According to BEEF-vdW, Ba₆PtNi(101̄0) surface [P3̄1c, no. 163] (13.2 Å thick film) has a density of states N(E) averaged over approximately EF ± 0.2 eV of 0.889 states/eV per atom.

According to PET-OMAD-S (machine-learned potential), Cs5KS6 [Amm2] has a VRH shear modulus G of 6.78 GPa, a Young's modulus (Voigt–Reuss–Hill average) of 17.79 GPa, a highest phonon frequency at q = 0 for the cell used in the calculation of 477.4 1/cm, a mixing enthalpy with respect to P6̄2m KS and P6̄2m CsS of 0.038 meV/atom, a Poisson's ratio νH in the Hill approximation of 0.312 and a vL (polycrystal) of 2.699 km/s.

According to rev-vdW-DF2, ZrSnS₃Te [Cm, no. 8] has a mean atomic volume of 24.9 Å³ per atom.

At the PBEsol level, a neutral Zr vacancy in Zr2Nb5C3 [R-3m] (40-atom cell, from the pure elements) shows a defect formation enthalpy ΔHf of 2.66 eV.

At the PBEsol level, ordered Sb₃Te₁.₅Se₀.₅ [Pm, no. 6] shows a density of states N(E) averaged over approximately EF ± 0.4 eV of 0.462 states/eV per atom and a mixing enthalpy with respect to R3̄m Sb₃Te₂ and R3̄m Sb₃Se₂ of 4.812 meV/atom.

At the rev-vdW-DF2 level, Ir substituting for Nb (6-fold site) in Nb3Si2 [P4/mbm] (1 in 18) (remark: doubtful: it includes the strain energy of another functional's geometry) shows a substitutional energy of 1.22 eV.

According to MACE-MPA-0 (machine-learned potential), Ca₂Cu₃O₅ [Cmmm, no. 65] has a mean atomic volume of 12.1 Å³ per atom.

At the HSE06 level, MgPb₃S₂Se₂ [R3m, no. 160] shows a calculated minimum direct energy gap of 0.907 eV.

According to HSE06, inverse trirutile Cr₂TeO₆ has a mean atomic volume of 10.3 Å³ per atom. Experiment gives it a volume of 10.35 Å³/atom (diffraction).

According to r2SCAN, the (100) surface of Ba3LaO4 [I4/mmm] (8.0 Å film) has a nearest-neighbor distance averaged over all atoms of 2.535 Å, a slab thickness d between the centres of the outermost atoms of 5.752 Å and a shortest interatomic contact of 2.359 Å.

According to r2SCAN+D3(BJ)-ATM+SOC, ZrBi [P2₁3, no. 198] has a density of states N(E) averaged over approximately EF ± 0.4 eV of 0.474 states/eV per atom.

At the r2SCAN level, Ru₂Rh₃Pt₄(001) surface [C2/m, no. 12] (11.6 Å thick film) shows a density of states N(E) averaged over approximately EF ± 0.2 eV of 1.222 states/eV per atom.